compound, symmetry, theory, result, observed
Rb3BP2, C2/c, DFT-r2SCAN, density 2.79 g/cm³; energy above competing phases -134 meV/atom; cohesive energy 3.08 eV/atom, -
K₂Ga₂Ti₃O₁₀, R3, DFT-r2SCAN, density 4.20 g/cm³; energy above competing phases 88 meV/atom; cohesive energy 5.61 eV/atom, -
CsRbTeF₆, P3, r2SCAN0, theoretical band gap 7.46 eV, -
ScAuSi, P6̄2m, DFT-r2SCAN, volume 17.4 Å³/atom, ScAuSi (P-6m2): volume 17.42 Å³/atom (diffraction)
LaScSb, I4/mmm, DFT-r2SCAN, volume 29.0 Å³/atom, -
CsAsS₂, P2₁/c, DFT-HSE06, theoretical least direct gap 2.80 eV, -
MgV2O6, C2/c, DFT-PBEsol, formation energy -2.50 eV/atom, "MgV2O6 (C2/m): formation enthalpy -2208.3 kJ/mol, or -2.5431 eV/atom (298 K)"
Ba4PbBi3O12, R-3, DFT-r2SCAN, volume 16.4 Å³/atom, -
Ti₂O₃, C2/c, a test of r2SCAN+U's magnetic order (no splitting calculated), mean altermagnetic splitting in HSE06 0.000 eV, -
NbCoH₃, Cmcm, DFT-r2SCAN, net magnetic moment 0.00 μB/atom, -
CsHg₃Cl₅, I4mm, r2SCAN+rVV10, density 5.85 g/cm³; energy above competing phases 45 meV/atom; cohesive energy 2.18 eV/atom, -
PbLuCuSe₃, Cmcm, r2SCAN+rVV10, volume 23.1 Å³/atom, -